Computed values

r²SCAN+rVV10 predicts that GaCrTeO6 (P42nm) has a computed Eg of 1.87 eV.
HSE06 gives K₃BiCl₆ (#84) a computed Eg of 4.70 eV.
HSEsol predicts that Cs₈Sm₇YGe₈Se₃₂ (#1) (remark: 4f levels left out) has a computed Eg of 2.55 eV.
HSE06 gives LiCl (P63mc) a computed Eg of 7.41 eV. In the lab, LiCl (NaCl structure, Fm-3m) shows a band gap of 9.5 eV (approximate value).
DD-r²SCANH with spin-orbit coupling gives KZnAs (#194) a computed Eg of 1.29 eV.
DD-r²SCANH with spin-orbit coupling gives thorium oxyselenide (#129) a computed Eg of 1.72 eV. As measured, ThOSe (P4/nmm) has a band gap of 1.65 eV (single crystal, single-crystal optical absorption).
HSE06 gives SrNb2O6 (P21/c) a computed Eg of 4.54 eV. Experimentally, SrNb2O6 (P21/c) has a band gap of 4.18 eV (powder, UV-vis diffuse reflectance absorption edge).
r²SCAN predicts that Zr6F (R-3) (no spin) has a computed Eg of 0.00 eV.
an optimally tuned hybrid with spin-orbit coupling gives germanium disulfide (#122) a computed Eg of 4.22 eV. Measurements on GeS2 (phase not stated) find a band gap of 3.4 eV.
HSE06 predicts that Mg3Ga2Se6 (P1) has a computed Eg of 2.66 eV.
an optimally tuned hybrid with spin-orbit coupling gives CaCd₂As₂ (#164) a computed Eg of 0.85 eV.
HSE06 gives Y2CS (R-3m) a computed Eg of 0.45 eV.
HSE06 gives BaY₂NiO₅ (#71) a computed Eg of 3.62 eV. In the lab, it shows a band gap of 2.3 eV (photoemission and inverse photoemission).
HSE06 predicts that V₃W₂O₁₂ (#60) has a computed Eg of 0.16 eV.
HSEsol predicts that CaMg₂₄Zn₇Te₃₂ (#215) has a computed Eg of 2.71 eV.
DD-r²SCANH with spin-orbit coupling predicts that CdSc₂S₄ (#227) has a computed Eg of 2.28 eV. In the lab, CdSc2S4 (Fd-3m) shows an optical gap of 2.3 eV (spinel, optical absorption).
HSE06 gives Y₃Au₃Bi₄ (#220) a computed Eg of 0.71 eV.
G0W0 with spin-orbit coupling predicts that BaP₂ (#14) has a computed Eg of 1.32 eV.
HSE06+D3 gives InSb₁₅Br₄₈ (#8) a computed Eg of 3.04 eV.
G0W0 with spin-orbit coupling predicts that orthorhombic sodium tantalate (#62) has a computed Eg of 4.51 eV. Experimentally, it has a band gap of 3.96 eV (perovskite).
GW (G₀W₀@r²SCAN) predicts that lithium triniobate (#14) (start: r²SCAN) has a computed Eg of 4.83 eV. Experimentally, it has a band gap of 3.76 eV (powder, diffuse reflectance).
r²SCAN+rVV10 predicts that Sr₃SbBO₃ (#194) has a computed Eg of 2.56 eV.
HSE06 gives CdAlSbTe (#29) a computed Eg of 1.91 eV.
DD-r²SCANH with spin-orbit coupling gives BaGe₇P₁₀ (#1) a computed Eg of 1.32 eV.